DFT results

rhombohedral NaInTe2 (space group R-3m); HSE06 with spin-orbit coupling; excess of the least direct gap over the band gap by HSE06 with spin-orbit coupling 0.37 eV; narrowing of HSE06's band gap by spin-orbit coupling 0.18 eV
C15 ZrZn2 (space group Fd-3m); DFT (r2SCAN); energy of formation -0.37 eV per atom [experimental value: formation enthalpy = -148 kJ/mol (298 K)]
monoclinic Ru8CuAl (001) surface (space group P2/m), slab: large; DFT (r2SCAN); adsorption energy of O by r2SCAN -1.07 eV
rhombohedral Cu3In(BO3)2 (space group R-3); DFT (r2SCAN); shear modulus 44 GPa; Young's modulus 118 GPa
Mg2Cu3Si-type Mn2Co3Ge (10-13) surface; DFT (r2SCAN); surface energy 1.89 J/m²
apatite-type Sr5(AsO4)3Cl; hybrid DFT (HSE06); theoretical band gap 5.96 eV
trigonal SrMg2N2 (01-11) surface (space group P-3m1); band alignment in G0W0 (on r²SCAN's bands); ionisation energy by G0W0 3.98 eV; electron affinity by G0W0 at the most stable face 0.57 eV
TaPt2 (space group Cmcm), neutral Pt vacancy; DFT (r2SCAN); change of the net moment by a vacancy 0.00 μB
monoclinic ScGaO3 (space group C2/m); hybrid DFT (HSE06); complexity factor of the electrons in HSE06 1; electron mass in HSE06, in the lightest direction 0.39 mₑ; electron mass in HSE06, in the heaviest direction 0.55 mₑ; least vertical distance from the electrons' band to the next, near its edge, in HSE06 0.69 eV; assured complexity factor of the electrons in HSE06 1; assured density-of-states mass of the electrons in HSE06 0.45 mₑ
Na5Mg10In4GaTe20 (space group P21); the study of doping limits (r²SCAN+rVV10, against HSE06's band edges); n-type doping limit below the conduction-band bottom 1.03 eV; p-type doping limit above the valence-band top 1.12 eV; lower doping limit 1.03 eV
cubic Tb6YTe8 (space group Fm-3m), H_{i} center; r²SCAN+rVV10 (remark: in a cell of 15 atoms); binding energy of one added H atom 0.01 eV; volume that one added H atom takes up 3.5 Å³
CdI2-type ZrSe2; optB86b-vdW; barrier to sliding 3.37 meV/Å²; barrier to sliding, at the harder gap if there are two 3.37 meV/Å²
monoclinic Re3B (space group C2/m), spin polarization neglected; DFT (r2SCAN); volume 12.3 Å³ per atom [experimental value: Re3B (Cmcm): volume = 12.21 Å³/atom (diffraction)]
trigonal CoRhPt (space group P3m1); DFT (r2SCAN); volume 13.6 Å³ per atom
gamma′-V2O5, element: O; r²SCAN+U; energy of a vacancy of O in a face 1.44 eV
tetragonal CaCdBe2F8 (space group I-4m2); DFT (r2SCAN); energy of formation -3.46 eV per atom